Relaxed structures from a DFT study of interstitial Ni in Dy2O3 (Ia-3)

They can include metastable forms and reference structures, such as a clean host or a free molecule. Learned potentials proposed many of the starting structures, and made any amorphous part.

A periodic cell (Dy32NiO48, charge +2, atomic moments summing to 1.9 μB), relaxed in r2SCAN with forces of up to 0.20 eV/Å left:
81
Lattice="0 0 -10.5989 0 10.5989 0 10.5989 0 0" pbc="T T T"
O 3.812 1.376 -9.571
O 6.778 3.927 -9.601
O 1.519 6.661 -9.547
O 8.971 9.178 -9.403
O 4.23 9.089 -9.255
O 9.549 1.502 -9.236
O 1.061 3.792 -9.223
O 6.512 6.927 -9.193
O 6.661 1.07 -9.106
O 3.94 4.277 -9.124
O 1.374 9.586 -9.138
O 9.196 6.495 -8.971
Dy 5.277 2.654 -8.308
Dy 0.161 7.959 -8.27
Dy 2.995 0.016 -7.972
Dy 7.646 5.14 -7.974
Ni 7.958 7.941 -7.955
Dy 8.272 0.143 -7.938
Dy 2.323 5.266 -7.94
Dy 0.041 2.629 -7.604
Dy 5.156 7.923 -7.641
O 6.722 9.387 -6.941
O 1.379 1.006 -6.788
O 9.257 4.213 -6.806
O 3.945 6.295 -6.775
O 4.258 1.49 -6.689
O 6.368 3.781 -6.676
O 1.088 6.792 -6.657
O 9.405 8.954 -6.718
O 6.946 6.704 -6.509
O 3.799 9.22 -6.364
O 9.138 1.357 -6.311
O 1.507 3.906 -6.341
Dy 5.281 0.002 -5.313
Dy 2.656 2.29 -5.304
Dy 7.975 2.978 -5.282
Dy 0.017 5.283 -5.297
Dy 5.317 5.263 -5.295
Dy 2.672 7.589 -5.273
Dy 0.019 10.583 -5.281
Dy 7.941 8.253 -5.153
O 6.789 1.361 -4.293
O 3.839 3.921 -4.283
O 1.506 9.208 -4.256
O 9.108 6.642 -4.226
O 1.032 1.462 -3.937
O 9.574 3.793 -3.92
O 4.296 6.771 -3.937
O 6.314 9.12 -3.942
O 3.94 1.015 -3.834
O 6.693 4.24 -3.807
O 1.395 6.325 -3.809
O 9.239 9.533 -3.797
Dy 5.307 2.639 -3.007
Dy 0.034 7.925 -2.992
Dy 7.607 0.023 -2.67
Dy 3.011 5.288 -2.659
Dy 2.308 10.592 -2.654
Dy 8.31 5.259 -2.643
Dy 0.012 2.643 -2.305
Dy 5.284 7.955 -2.321
O 9.225 1.042 -1.506
O 1.379 4.267 -1.479
O 6.678 6.348 -1.515
O 3.924 9.555 -1.504
O 6.344 1.489 -1.392
O 4.286 3.82 -1.376
O 9.603 6.76 -1.371
O 1.023 9.11 -1.376
O 3.811 6.673 -1.057
O 6.809 9.239 -1.087
O 1.48 1.36 -1.029
O 9.128 3.921 -1.019
Dy 7.976 7.627 -0.16
Dy 0.001 0.019 -0.018
Dy 5.301 0 -0.016
Dy 7.942 2.306 -0.032
Dy 2.663 2.992 -0.009
Dy 0.037 5.279 0
Dy 5.299 5.298 -0.033
Dy 2.646 8.291 -0.04

A periodic cell (Dy32NiO48, charge +4), relaxed in r2SCAN with forces of up to 0.11 eV/Å left:
81
Lattice="0 0 -10.5989 0 10.5989 0 10.5989 0 0" pbc="T T T"
Dy 2.659 2.986 -10.594
O 3.806 1.383 -9.559
O 6.764 3.949 -9.612
O 1.476 6.668 -9.529
O 4.199 9.082 -9.261
O 8.809 9.117 -9.257
O 9.529 1.475 -9.231
O 1.051 3.789 -9.223
O 6.636 1.101 -9.083
O 3.926 4.296 -9.13
O 6.641 7.088 -9.116
O 1.348 9.614 -9.134
O 9.118 6.641 -8.801
Dy 5.253 2.675 -8.294
Dy 0.211 7.978 -8.23
Dy 2.988 0.032 -7.966
Dy 7.667 5.088 -7.976
Dy 8.229 0.209 -7.92
Dy 2.31 5.265 -7.931
Ni 7.949 7.948 -7.947
Dy 5.088 7.919 -7.667
Dy 0.045 2.621 -7.604
O 6.779 9.256 -7.088
O 1.372 1.001 -6.768
O 9.26 4.196 -6.814
O 3.951 6.282 -6.764
O 9.258 8.808 -6.777
O 4.247 1.508 -6.675
O 6.369 3.821 -6.667
O 1.1 6.814 -6.637
O 7.087 6.777 -6.636
O 3.822 9.229 -6.368
O 9.133 1.348 -6.285
O 1.491 3.914 -6.338
Dy 5.22 0.038 -5.255
Dy 2.639 2.311 -5.304
Dy 7.967 2.987 -5.264
Dy 5.258 5.221 -5.26
Dy 0.005 5.293 -5.293
Dy 2.676 7.602 -5.253
Dy 0.038 0.042 -5.222
Dy 7.921 8.229 -5.086
O 6.766 1.371 -4.299
O 3.825 3.925 -4.271
O 1.507 9.221 -4.25
O 9.084 6.636 -4.194
O 1.027 1.474 -3.926
O 9.56 3.806 -3.914
O 4.298 6.767 -3.928
O 6.284 9.132 -3.95
O 3.925 1.028 -3.823
O 6.676 4.249 -3.79
O 1.384 6.337 -3.806
O 9.23 9.528 -3.821
Dy 5.306 2.64 -2.988
Dy 0.034 7.931 -2.987
Dy 7.602 0.046 -2.678
Dy 2.989 5.305 -2.659
Dy 8.294 5.252 -2.62
Dy 2.31 10.591 -2.641
Dy 10.592 2.657 -2.311
Dy 5.264 7.965 -2.311
O 9.221 1.048 -1.508
O 1.374 4.269 -1.476
O 6.667 6.369 -1.475
O 3.915 9.559 -1.493
O 6.337 1.492 -1.384
O 4.271 3.823 -1.374
O 1.002 9.129 -1.371
O 9.614 6.764 -1.347
O 6.814 9.26 -1.103
O 1.475 1.373 -1.03
O 9.131 3.926 -0.999
O 3.791 6.674 -1.049
Dy 7.976 7.668 -0.21
Dy 5.26 5.253 -0.078
Dy 5.293 0.005 -0.006
Dy 0.043 0.077 -0.04
Dy 7.931 2.31 -0.034
Dy 0.079 5.259 -0.043
Dy 2.623 8.294 -0.046

A periodic cell (Dy32NiO48), relaxed in r2SCAN with forces of up to 0.13 eV/Å left:
81
Lattice="0 0 -10.5989 0 10.5989 0 10.5989 0 0" pbc="T T T"
Dy 2.625 2.976 -10.589
O 3.842 1.383 -9.583
O 6.776 3.927 -9.56
O 1.481 6.644 -9.565
O 9.057 9.21 -9.573
O 9.513 1.522 -9.243
O 1.026 3.812 -9.227
O 6.32 6.787 -9.231
O 4.254 9.093 -9.234
O 1.324 9.427 -9.215
O 6.66 1.04 -9.107
O 3.912 4.25 -9.102
O 9.19 6.308 -9.122
Dy 5.304 2.664 -8.302
Dy 10.549 7.878 -8.29
Dy 3.179 0.003 -7.952
Dy 8.288 0 -7.95
Dy 7.574 5.299 -7.951
Dy 2.3 5.297 -7.95
Ni 0.759 10.58 -7.933
Dy 10.551 2.712 -7.614
Dy 5.306 7.937 -7.598
O 9.193 4.289 -6.781
O 3.912 6.351 -6.8
O 6.664 9.559 -6.793
O 1.323 1.163 -6.678
O 4.257 1.507 -6.666
O 6.32 3.813 -6.67
O 1.025 6.782 -6.675
O 9.53 9.091 -6.662
O 9.057 1.392 -6.328
O 1.48 3.951 -6.336
O 6.779 6.673 -6.342
O 3.845 9.218 -6.319
Dy 5.309 0.007 -5.279
Dy 2.635 2.334 -5.273
Dy 7.925 3.006 -5.293
Dy 5.274 5.309 -5.296
Dy 10.586 5.305 -5.288
Dy 2.623 7.627 -5.314
Dy 7.928 8.288 -5.295
Dy 10.542 0.016 -5.234
O 9.082 6.671 -4.255
O 1.472 9.238 -4.255
O 6.784 1.383 -4.243
O 3.791 3.939 -4.247
O 1.043 1.509 -3.892
O 9.538 3.805 -3.925
O 4.227 6.805 -3.936
O 6.327 9.104 -3.927
O 3.921 1.054 -3.798
O 6.648 4.267 -3.801
O 1.36 6.349 -3.805
O 9.195 9.539 -3.78
Dy 5.285 2.66 -2.985
Dy 10.586 7.94 -2.993
Dy 7.583 0.002 -2.651
Dy 2.973 5.302 -2.651
Dy 8.274 5.3 -2.651
Dy 2.301 0 -2.648
Dy 10.582 2.659 -2.305
Dy 5.281 7.941 -2.318
O 9.196 1.056 -1.518
O 1.359 4.25 -1.5
O 6.647 6.336 -1.503
O 3.92 9.546 -1.5
O 6.323 1.493 -1.377
O 4.229 3.797 -1.369
O 9.537 6.795 -1.376
O 1.038 9.095 -1.402
O 3.791 6.662 -1.053
O 6.782 9.217 -1.062
O 1.472 1.364 -1.043
O 9.08 3.93 -1.046
Dy 10.546 10.59 -0.056
Dy 7.922 2.315 -0.01
Dy 5.275 5.292 -0.007
Dy 10.586 5.292 -0.014
Dy 7.924 7.596 -0.009
Dy 2.632 8.264 -0.03
Dy 5.308 10.593 -0.021

A periodic cell (Dy32NiO48, charge +3, atomic moments summing to 1 μB), relaxed in r2SCAN with forces of up to 0.14 eV/Å left:
81
Lattice="0 0 -10.5989 0 10.5989 0 10.5989 0 0" pbc="T T T"
Dy 2.662 2.994 -10.595
O 3.803 1.381 -9.561
O 6.755 3.913 -9.613
O 1.473 6.679 -9.525
O 4.205 9.091 -9.256
O 8.82 9.112 -9.263
O 9.542 1.479 -9.231
O 1.044 3.804 -9.224
O 6.442 6.875 -9.241
O 6.647 1.081 -9.081
O 3.92 4.283 -9.122
O 1.347 9.61 -9.128
O 9.093 6.631 -8.822
Dy 5.258 2.662 -8.298
Dy 0.172 7.998 -8.212
Dy 2.993 0.025 -7.962
Dy 7.636 5.104 -7.993
Dy 8.262 0.193 -7.904
Dy 2.306 5.272 -7.935
Ni 7.949 7.948 -7.949
Dy 5.127 7.898 -7.685
Dy 0.041 2.635 -7.599
O 6.804 9.265 -7.076
O 1.379 1.014 -6.776
O 9.251 4.216 -6.816
O 3.952 6.286 -6.769
O 4.255 1.494 -6.673
O 6.355 3.818 -6.667
O 9.456 9.021 -6.656
O 1.093 6.805 -6.641
O 7.077 6.784 -6.635
O 3.825 9.216 -6.372
O 9.142 1.385 -6.284
O 1.496 3.916 -6.336
Dy 0.019 0.003 -5.261
Dy 5.234 0.024 -5.265
Dy 2.637 2.303 -5.302
Dy 7.965 2.992 -5.272
Dy 5.266 5.236 -5.263
Dy 0.008 5.293 -5.294
Dy 2.673 7.601 -5.261
Dy 7.979 8.274 -5.133
O 6.776 1.363 -4.297
O 3.831 3.925 -4.278
O 9.095 6.651 -4.212
O 1.512 9.215 -4.243
O 6.316 9.119 -3.963
O 1.04 1.483 -3.92
O 9.559 3.811 -3.915
O 4.286 6.77 -3.932
O 3.937 1.019 -3.825
O 6.678 4.248 -3.796
O 1.382 6.332 -3.801
O 9.244 9.539 -3.772
Dy 5.307 2.645 -2.985
Dy 0.032 7.932 -2.972
Dy 7.604 0.03 -2.668
Dy 2.996 5.3 -2.652
Dy 8.293 5.267 -2.63
Dy 2.303 10.596 -2.647
Dy 10.591 2.653 -2.314
Dy 5.266 7.963 -2.326
O 9.219 1.05 -1.502
O 1.362 4.278 -1.473
O 6.653 6.356 -1.526
O 3.917 9.564 -1.497
O 6.338 1.486 -1.383
O 4.258 3.814 -1.378
O 1.012 9.126 -1.366
O 9.582 6.776 -1.335
O 3.786 6.681 -1.055
O 6.803 9.245 -1.087
O 1.467 1.372 -1.02
O 9.121 3.934 -1.001
Dy 7.918 7.622 -0.165
Dy 5.291 0.004 -0.003
Dy 0.032 0.061 -0.035
Dy 7.932 2.305 -0.026
Dy 0.064 5.273 -0.033
Dy 5.28 5.294 -0.038
Dy 2.626 8.296 -0.038

A periodic cell (Dy32NiO48, charge +1, atomic moments summing to 1 μB), relaxed in r2SCAN with forces of up to 0.25 eV/Å left:
81
Lattice="0 0 -10.5989 0 10.5989 0 10.5989 0 0" pbc="T T T"
Dy 7.923 2.284 -10.58
Dy 5.296 5.293 -10.58
Dy 10.548 5.295 -10.568
Dy 7.926 7.62 -10.575
Dy 2.649 8.282 -10.592
Dy 5.286 10.592 -10.586
Dy 10.592 10.573 -10.566
O 3.784 1.375 -9.552
O 1.479 6.658 -9.571
O 6.775 3.911 -9.547
O 9.093 9.22 -9.532
O 1.049 3.791 -9.266
O 9.542 1.479 -9.22
O 6.336 6.784 -9.213
O 4.249 9.098 -9.213
O 6.652 1.028 -9.081
O 3.925 4.235 -9.109
O 9.222 6.328 -9.081
O 1.371 9.547 -9.089
Dy 5.291 2.632 -8.273
Dy 10.595 7.963 -8.3
Dy 2.34 5.301 -7.99
Dy 7.582 5.283 -7.962
Dy 2.988 10.596 -7.937
Dy 8.278 10.594 -7.928
Dy 0.007 2.615 -7.635
Dy 5.305 7.951 -7.602
O 1.369 1.045 -6.79
O 9.214 4.224 -6.829
O 3.938 6.34 -6.8
O 6.671 9.546 -6.774
O 4.231 1.499 -6.657
O 6.365 3.772 -6.658
O 1.086 6.833 -6.697
O 9.547 9.081 -6.664
O 1.485 3.948 -6.39
O 9.108 1.373 -6.334
O 6.813 6.657 -6.342
O 3.807 9.224 -6.332
Dy 10.56 5.353 -5.541
Dy 5.295 0.008 -5.297
Dy 2.626 2.323 -5.283
Dy 7.96 2.99 -5.283
Dy 5.314 5.285 -5.317
Dy 2.681 7.624 -5.298
Dy 7.939 8.283 -5.29
Dy -0.001 10.583 -5.308
O 6.802 1.377 -4.255
O 3.83 3.922 -4.268
O 9.133 6.646 -4.237
O 1.494 9.218 -4.247
O 1.021 1.466 -3.914
O 9.62 3.86 -3.863
O 4.283 6.787 -3.931
O 6.334 9.102 -3.921
O 3.915 1.047 -3.802
O 6.68 4.241 -3.805
O 1.409 6.401 -3.751
O 9.212 9.563 -3.802
Dy 5.303 2.63 -2.997
Ni 0.335 5.051 -3.014
Dy 10.571 8.008 -2.96
Dy 3.102 5.301 -2.657
Dy 8.22 5.306 -2.604
Dy 2.315 10.584 -2.648
Dy 7.581 10.584 -2.643
Dy 10.564 2.505 -2.265
Dy 5.297 7.963 -2.295
O 1.342 4.243 -1.586
O 9.192 0.979 -1.457
O 6.646 6.356 -1.469
O 3.92 9.549 -1.486
O 6.326 1.485 -1.367
O 4.253 3.801 -1.374
O 1.041 9.105 -1.356
O 9.523 6.81 -1.348
O 1.484 1.355 -1.031
O 9.068 3.899 -1.022
O 3.812 6.67 -1.032
O 6.781 9.222 -1.03
Dy 2.659 2.966 -0.004

A periodic cell (Dy32NiO48, charge +1, atomic moments summing to 1 μB), relaxed in r2SCAN with forces of up to 0.23 eV/Å left:
81
Lattice="0 0 -10.5989 0 10.5989 0 10.5989 0 0" pbc="T T T"
Dy 7.942 2.29 -10.596
Dy 10.592 5.297 -10.584
Dy 7.933 7.604 -10.597
Dy 2.616 8.273 -10.593
Dy 10.577 10.586 -10.587
O 3.776 1.371 -9.569
O 6.772 3.926 -9.576
O 1.49 6.654 -9.527
O 9.085 9.213 -9.546
O 9.53 1.482 -9.218
O 1.028 3.798 -9.207
O 6.317 6.797 -9.237
O 4.221 9.104 -9.23
O 6.657 1.023 -9.127
O 3.898 4.264 -9.136
O 9.202 6.329 -9.097
O 1.356 9.545 -9.09
Dy 5.282 2.642 -8.42
Dy 10.581 7.931 -8.287
Dy 7.592 5.301 -7.98
Dy 2.961 10.588 -7.969
Dy 8.258 10.587 -7.951
Dy 2.311 5.276 -7.915
Dy 10.541 2.652 -7.615
Dy 5.279 7.975 -7.633
O 1.339 1.029 -6.785
O 9.168 4.243 -6.79
O 3.936 6.376 -6.77
O 6.641 9.559 -6.782
O 4.3 1.502 -6.698
O 6.299 3.772 -6.678
O 1.027 6.781 -6.667
O 9.53 9.086 -6.674
O 6.826 6.702 -6.386
O 9.074 1.357 -6.338
O 1.422 3.905 -6.312
O 3.766 9.248 -6.349
Ni 4.845 3.036 -5.676
Dy 2.406 2.238 -5.263
Dy 7.955 2.971 -5.266
Dy 10.549 5.311 -5.299
Dy 2.604 7.621 -5.303
Dy 7.942 8.301 -5.296
Dy 5.275 10.56 -5.266
Dy 10.531 10.551 -5.293
Dy 5.378 5.536 -5.234
O 3.848 3.905 -4.325
O 6.788 1.346 -4.224
O 9.063 6.668 -4.24
O 1.461 9.223 -4.248
O 0.933 1.454 -3.893
O 9.539 3.796 -3.914
O 4.21 6.832 -3.905
O 6.318 9.075 -3.92
O 3.864 1.063 -3.811
O 6.658 4.265 -3.79
O 1.346 6.331 -3.807
O 9.201 9.533 -3.791
Dy 10.578 7.929 -2.975
Dy 5.304 2.627 -2.935
Dy 2.968 5.296 -2.654
Dy 8.277 5.295 -2.625
Dy 2.269 10.581 -2.627
Dy 7.598 10.576 -2.629
Dy 10.555 2.647 -2.273
Dy 5.272 7.963 -2.281
O 9.199 1.029 -1.478
O 1.354 4.257 -1.501
O 6.645 6.348 -1.502
O 3.896 9.554 -1.489
O 6.331 1.477 -1.356
O 4.223 3.807 -1.389
O 9.539 6.786 -1.356
O 1.019 9.089 -1.359
O 3.761 6.659 -1.06
O 1.463 1.369 -1.036
O 9.089 3.92 -1.023
O 6.768 9.217 -1.034
Dy 2.611 2.999 -0.009
Dy 5.27 5.313 -0.013
Dy 5.276 10.581 -0.005

A periodic cell (Dy32NiO48), relaxed in r2SCAN with forces of up to 0.17 eV/Å left:
81
Lattice="0 0 -10.5989 0 10.5989 0 10.5989 0 0" pbc="T T T"
Dy 10.556 0.009 -10.589
Dy 7.926 2.278 -10.595
Dy 2.627 2.983 -10.594
Dy 10.504 5.24 -10.572
Dy 7.923 7.592 -10.592
Dy 2.631 8.497 -10.592
O 3.788 1.351 -9.555
O 6.796 3.893 -9.543
O 9.078 9.211 -9.538
O 1.353 6.616 -9.425
O 9.519 1.485 -9.209
O 1.011 3.754 -9.207
O 6.318 6.766 -9.231
O 4.263 9.142 -9.208
O 6.66 1.021 -9.102
O 3.927 4.197 -9.064
O 9.17 6.327 -9.093
O 1.345 9.557 -9.086
Dy 5.286 2.619 -8.277
Dy 10.553 7.925 -8.266
Dy 2.983 0.006 -7.928
Dy 2.296 5.242 -7.886
Dy 7.579 5.278 -7.937
Dy 8.264 10.575 -7.934
Dy 10.572 2.621 -7.587
Dy 5.269 7.923 -7.619
O 1.351 1.019 -6.779
O 9.202 4.236 -6.791
O 3.906 6.323 -6.787
O 6.646 9.527 -6.795
O 4.237 1.472 -6.663
O 6.329 3.775 -6.666
O 9.526 9.086 -6.655
O 1.017 6.776 -6.642
O 9.08 1.346 -6.329
O 1.463 3.892 -6.309
O 6.776 6.654 -6.343
O 3.783 9.208 -6.343
Dy 2.629 2.273 -5.295
Dy 7.93 2.97 -5.294
Dy 5.288 5.282 -5.305
Dy 10.568 5.285 -5.29
Dy 2.629 7.595 -5.295
Dy 7.931 8.266 -5.293
Dy 5.283 10.569 -5.297
Dy 10.574 10.569 -5.287
O 6.78 1.344 -4.258
O 3.8 3.889 -4.285
O 9.084 6.654 -4.241
O 1.477 9.206 -4.245
O 4.246 6.775 -3.954
O 1.022 1.471 -3.923
O 9.531 3.78 -3.926
O 6.335 9.084 -3.932
O 3.909 1.02 -3.804
O 6.654 4.237 -3.804
O 1.354 6.321 -3.811
O 9.213 9.522 -3.789
Dy 5.29 2.623 -3
Dy 10.594 7.918 -2.963
Dy 2.275 0.004 -2.659
Dy 2.967 5.241 -2.713
Dy 8.27 5.279 -2.652
Dy 7.595 10.577 -2.651
Dy 10.569 2.622 -2.313
Dy 5.301 7.926 -2.326
O 9.199 1.019 -1.485
O 1.345 4.196 -1.524
O 6.679 6.331 -1.496
O 3.913 9.558 -1.498
O 6.336 1.479 -1.379
O 4.251 3.752 -1.382
O 9.533 6.765 -1.355
O 0.994 9.146 -1.377
O 3.896 6.615 -1.17
O 9.063 3.893 -1.051
O 6.776 9.21 -1.051
O 1.473 1.353 -1.031
Dy 5.304 0.007 0
Dy 5.328 5.239 -0.004
Ni 2.597 6.078 -0.021

A periodic cell (Dy32NiO48), relaxed in r2SCAN with forces of up to 0.23 eV/Å left:
81
Lattice="0 0 -10.5989 0 10.5989 0 10.5989 0 0" pbc="T T T"
Dy 2.631 2.966 -10.591
O 3.861 1.383 -9.588
O 6.818 3.928 -9.577
O 1.509 6.691 -9.575
O 9.072 9.204 -9.602
O 9.667 1.43 -9.201
O 1.041 3.852 -9.231
O 6.335 6.793 -9.243
O 4.293 9.118 -9.249
O 1.397 9.518 -9.194
O 6.716 1.057 -9.122
O 3.932 4.254 -9.115
O 9.228 6.342 -9.121
Ni 0.526 0.33 -8.266
Dy 5.327 2.662 -8.317
Dy 10.588 7.947 -8.311
Dy 3.079 0.014 -7.972
Dy 2.327 5.333 -7.969
Dy 7.598 5.319 -7.964
Dy 8.307 10.592 -7.951
Dy 0.001 2.782 -7.58
Dy 5.314 7.959 -7.62
O 1.399 1.136 -6.776
O 9.204 4.328 -6.775
O 3.938 6.365 -6.812
O 6.675 9.564 -6.804
O 4.283 1.516 -6.693
O 6.341 3.825 -6.687
O 1.051 6.822 -6.691
O 9.533 9.085 -6.675
O 6.795 6.688 -6.354
O 3.823 9.239 -6.352
O 9.075 1.413 -6.325
O 1.513 3.985 -6.342
Dy 5.317 0.022 -5.314
Dy 10.584 0.02 -5.316
Dy 2.669 2.34 -5.313
Dy 7.943 3.022 -5.303
Dy 0.003 5.343 -5.299
Dy 5.299 5.316 -5.311
Dy 2.657 7.628 -5.319
Dy 7.941 8.297 -5.304
O 6.792 1.397 -4.259
O 3.812 3.945 -4.259
O 9.098 6.687 -4.261
O 1.495 9.247 -4.297
O 1.061 1.515 -3.953
O 9.564 3.828 -3.938
O 4.257 6.811 -3.942
O 6.344 9.122 -3.943
O 3.942 1.069 -3.826
O 6.668 4.277 -3.807
O 1.382 6.363 -3.813
O 9.232 9.577 -3.813
Dy 5.305 2.669 -2.992
Dy 0.007 7.961 -3.023
Dy 2.333 0.009 -2.693
Dy 7.607 0.019 -2.675
Dy 2.995 5.307 -2.657
Dy 8.297 5.307 -2.655
Dy 0.018 2.667 -2.339
Dy 5.312 7.956 -2.328
O 9.221 1.078 -1.54
O 1.381 4.258 -1.506
O 6.669 6.34 -1.516
O 3.955 9.571 -1.52
O 6.379 1.528 -1.373
O 4.238 3.796 -1.374
O 9.56 6.812 -1.394
O 1.101 9.071 -1.443
O 1.5 1.36 -1.096
O 3.818 6.675 -1.062
O 6.815 9.232 -1.079
O 9.12 3.937 -1.049
Dy 10.572 10.536 -0.146
Dy 5.336 0.011 -0.025
Dy 7.995 2.3 0
Dy 0.016 5.323 -0.023
Dy 5.301 5.289 -0.018
Dy 7.943 7.599 -0.022
Dy 2.681 8.294 -0.033

A periodic cell (Dy32NiO48), relaxed in r2SCAN with forces of up to 0.20 eV/Å left:
81
Lattice="0 0 -10.5989 0 10.5989 0 10.5989 0 0" pbc="T T T"
Dy 7.926 2.284 -10.581
Dy 2.654 2.971 -10.592
Dy 5.301 5.287 -10.594
Dy 10.57 5.288 -10.597
Dy 7.926 7.609 -10.584
Dy 2.643 8.28 -10.596
Dy 5.284 10.591 -10.587
Dy 10.585 10.563 -10.577
O 1.48 6.661 -9.575
O 3.795 1.364 -9.537
O 6.776 3.911 -9.54
O 9.082 9.219 -9.538
O 9.547 1.479 -9.217
O 1.044 3.793 -9.237
O 6.328 6.787 -9.222
O 4.24 9.099 -9.217
O 6.651 1.033 -9.083
O 3.925 4.242 -9.104
O 9.216 6.33 -9.093
O 1.365 9.545 -9.091
Dy 5.287 2.641 -8.269
Dy 10.589 7.949 -8.303
Dy 2.317 5.3 -7.973
Dy 7.587 5.289 -7.958
Dy 2.977 0.003 -7.933
Dy 8.281 0.001 -7.933
Dy 0.001 2.64 -7.618
Dy 5.295 7.952 -7.606
O 1.362 1.051 -6.782
O 9.201 4.228 -6.825
O 3.939 6.336 -6.799
O 6.649 9.569 -6.794
O 4.219 1.514 -6.651
O 6.36 3.781 -6.654
O 1.089 6.844 -6.718
O 9.543 9.092 -6.672
O 1.48 3.951 -6.381
O 6.798 6.676 -6.357
O 9.103 1.37 -6.331
O 3.801 9.233 -6.338
Dy 10.542 5.385 -5.447
Dy 5.282 0.022 -5.296
Dy 2.608 2.344 -5.27
Dy 7.979 3.003 -5.279
Dy 5.322 5.297 -5.304
Dy 2.667 7.612 -5.306
Dy 7.922 8.312 -5.3
Dy 10.596 10.584 -5.301
O 6.8 1.378 -4.256
O 3.844 3.925 -4.265
O 9.053 6.706 -4.284
O 1.491 9.213 -4.256
O 1.025 1.452 -3.907
O 9.639 3.86 -3.89
O 4.284 6.788 -3.929
O 6.316 9.115 -3.92
O 3.913 1.054 -3.791
O 6.701 4.252 -3.802
O 1.396 6.389 -3.844
O 9.212 9.565 -3.8
Dy 5.313 2.645 -2.998
Ni 0.481 4.931 -3.023
Dy 10.57 7.956 -2.988
Dy 3.066 5.291 -2.654
Dy 8.296 5.313 -2.634
Dy 2.307 10.572 -2.65
Dy 7.582 10.588 -2.644
Dy 10.584 2.525 -2.251
Dy 5.299 7.947 -2.297
O 9.186 0.978 -1.451
O 1.387 4.194 -1.467
O 6.663 6.342 -1.483
O 3.92 9.543 -1.489
O 6.324 1.483 -1.367
O 4.268 3.791 -1.371
O 9.522 6.821 -1.352
O 1.034 9.083 -1.368
O 1.498 1.324 -1.017
O 9.065 3.894 -1.004
O 3.809 6.669 -1.03
O 6.779 9.22 -1.032

A periodic cell (Dy32NiO48, charge +1, atomic moments summing to 1 μB), relaxed in r2SCAN with forces of up to 0.26 eV/Å left:
81
Lattice="0 0 -10.5989 0 10.5989 0 10.5989 0 0" pbc="T T T"
O 3.807 1.377 -9.563
O 6.785 3.923 -9.561
O 1.482 6.674 -9.55
O 9.11 9.227 -9.524
O 9.557 1.458 -9.21
O 1.03 3.822 -9.238
O 6.33 6.794 -9.227
O 4.256 9.108 -9.229
O 6.642 1.059 -9.12
O 3.913 4.255 -9.109
O 9.203 6.312 -9.114
O 1.366 9.537 -9.091
Dy 5.288 2.669 -8.298
Dy 10.563 7.843 -8.28
Dy 8.184 0 -7.95
Dy 7.576 5.299 -7.95
Ni 0.325 0.001 -7.948
Dy 3.082 0.001 -7.95
Dy 2.311 5.3 -7.95
Dy 10.564 2.757 -7.62
Dy 5.288 7.931 -7.602
O 1.367 1.065 -6.809
O 9.203 4.287 -6.786
O 3.913 6.344 -6.791
O 6.642 9.541 -6.78
O 4.257 1.492 -6.671
O 6.33 3.805 -6.673
O 1.03 6.777 -6.662
O 9.556 9.141 -6.69
O 9.111 1.371 -6.377
O 1.483 3.926 -6.35
O 6.785 6.676 -6.34
O 3.806 9.223 -6.337
Dy 2.656 2.324 -5.295
Dy 7.93 2.993 -5.299
Dy 5.288 5.303 -5.296
Dy 10.591 5.301 -5.276
Dy 2.636 7.612 -5.298
Dy 7.936 8.287 -5.297
Dy 5.289 10.59 -5.277
Dy 10.555 0.005 -5.19
O 6.792 1.368 -4.262
O 3.79 3.924 -4.261
O 9.094 6.674 -4.253
O 1.479 9.235 -4.244
O 1.049 1.512 -3.93
O 9.538 3.799 -3.931
O 4.242 6.798 -3.926
O 6.344 9.094 -3.924
O 3.921 1.051 -3.801
O 6.662 4.254 -3.808
O 1.364 6.345 -3.797
O 9.211 9.546 -3.781
Dy 5.293 2.658 -2.991
Dy 10.593 7.929 -2.983
Dy 2.318 0 -2.65
Dy 7.583 0 -2.65
Dy 2.986 5.3 -2.651
Dy 8.273 5.299 -2.651
Dy 10.592 2.67 -2.318
Dy 5.293 7.942 -2.31
O 9.211 1.054 -1.52
O 1.364 4.255 -1.504
O 6.662 6.345 -1.494
O 3.922 9.548 -1.5
O 6.344 1.505 -1.377
O 4.242 3.801 -1.375
O 9.538 6.801 -1.37
O 1.048 9.087 -1.371
O 1.48 1.365 -1.057
O 9.094 3.925 -1.048
O 3.789 6.675 -1.04
O 6.792 9.231 -1.039
Dy 10.555 10.594 -0.111
Dy 5.289 0.009 -0.024
Dy 7.937 2.312 -0.004
Dy 2.636 2.987 -0.004
Dy 5.288 5.296 -0.005
Dy 10.59 5.299 -0.025
Dy 7.929 7.606 -0.002
Dy 2.655 8.275 -0.006
